PBE run on AlBNP [No. 156] (remark: without LO-TO splitting) finished: highest-frequency Γ mode without LO–TO splitting = 827 1/cm
PBE run on GaInCu2O4 [No. 164] (remark: without LO-TO splitting) finished: highest-frequency Γ mode without LO–TO splitting = 698 1/cm
rigid-ion Morse (force field) run on SnGeO4 [No. 216] (remark: without LO-TO splitting) finished: highest-frequency Γ mode without LO–TO splitting = 1013 1/cm
r2SCAN run on 1H-AlCaSi, biaxial ε∥ = +1.5%, (0001) plane (remark: without LO-TO splitting) finished: highest-frequency Γ mode without LO–TO splitting = 427 1/cm
MACE-MPA-0 (machine-learned potential) run on Al2Hf4CO [No. 164] (remark: without LO-TO splitting) finished: highest-frequency Γ mode without LO–TO splitting = 473 1/cm
PET-OMAD-S (machine-learned potential) run on MgLiSn [F-43m] (remark: without LO-TO splitting) finished: highest-frequency Γ mode without LO–TO splitting = 374 1/cm
PET-OMat-S (machine-learned potential) run on Fe2K3Cl7 [No. 139] (remark: without LO-TO splitting) finished: highest-frequency Γ mode without LO–TO splitting = 235 1/cm
PBE run on Sc3InN4 [No. 25] (remark: without LO-TO splitting) finished: highest-frequency Γ mode without LO–TO splitting = 587 1/cm
PBE+D3(BJ) run on Zn2AsBr [No. 160] (remark: without LO-TO splitting) finished: highest-frequency Γ mode without LO–TO splitting = 263 1/cm
PET-OMat-S (machine-learned potential) run on AuCuSn2 [P-3m1] (remark: without LO-TO splitting) finished: highest-frequency Γ mode without LO–TO splitting = 201 1/cm
PBEsol run on L10 CuNi [No. 123], -2.4% biaxial strain parallel to (001), zero out-of-plane strain (remark: without LO-TO splitting) finished: highest-frequency Γ mode without LO–TO splitting = 317 1/cm
PBEsol run on In2PAs [No. 156], biaxial ε∥ = +2%, (0001) plane (remark: doubtful: differences from other cells or methods may come from unequal k-meshes, smearings or other settings; without LO-TO splitting) finished: highest-frequency Γ mode without LO–TO splitting = 314 1/cm
rigid-ion Morse (force field) run on TiSiO4 [Cmmm], -1.5% biaxial strain in the (001) plane (remark: without LO-TO splitting) finished: highest-frequency Γ mode without LO–TO splitting = 981 1/cm
PET-OMAD-S (machine-learned potential) run on MgPb4Se3Te2 [No. 160] (remark: without LO-TO splitting) finished: highest-frequency Γ mode without LO–TO splitting = 217 1/cm
PBEsol run on cuprite Cu2O, +2.4% biaxial strain parallel to (001), zero out-of-plane strain (remark: without LO-TO splitting) finished: highest-frequency Γ mode without LO–TO splitting = 612 1/cm [measured: unstrained Cu2O (cuprite, Pn-3m): highest zone-centre phonon 605 cm⁻¹ (single crystal, infrared reflectance with Kramers-Kronig transformation)]
PBE run on PbFCl-type LaOI (remark: without LO-TO splitting) finished: highest-frequency Γ mode without LO–TO splitting = 459 1/cm